La2NiMnO6 in Fm-3m by r²SCAN → maximum atomic magnetic moment μ_max 2.63 μ_B, saturation magnetisation μ_0M_s 0.51 T, energy change from FM to the most stable non-FM ordering 54 meV per magnetic atom [lab value: La2NiMnO6 (cation-ordered double perovskite, P21/c): saturation moment per atom = 0.45 μB (powder, 5 K, magnetometry); La2NiMnO6 (double perovskite): ordered moment = 3 μB (ceramic, for Mn, neutron diffraction)]